Computed values

Compound	Space group	Case	Theory	Theoretical VBM–CBM gap [eV]	experimental value
SnWS₃Se	No. 160	-	HISS	0.46	-
MgCoC4N4Se4	I-4	-	HSE06 hybrid DFT	3.50	-
W₂AuAl	No. 139	-	DFT (PBEsol)	0.00	-
Ba₆AlSbAs	No. 174	-	vdW-DF-C09	0.00	-
U₂RhC₂	No. 139	-	DFT-LDA	0.00	band gap 0 eV (a metal, no gap)
4H-ZnSe	No. 186	initialized in form 2 of P63mc	DFT-LDA	1.05	ZnSe (F-43m): band gap 2.7 eV (bulk)
Ba₂Ag₂S₂Se	No. 12	-	M08-SO	3.65	-
6H hexagonal perovskite Ba₃SrTa₂O₉	-	at 9 GPa	B3PW91	5.96	-
Sr₄In₂Zn₆Sn₃Ge₅	No. 42	-	r2SCAN+rVV10	0.00	-
Hf₂NbTl	No. 63	-	HISS	0.00	-
ScGeNO₂	No. 24	-	PBE0	3.47	-
IrN2	P21/c	-0.5% uniaxial strain along [010]	HSE12s	1.02	-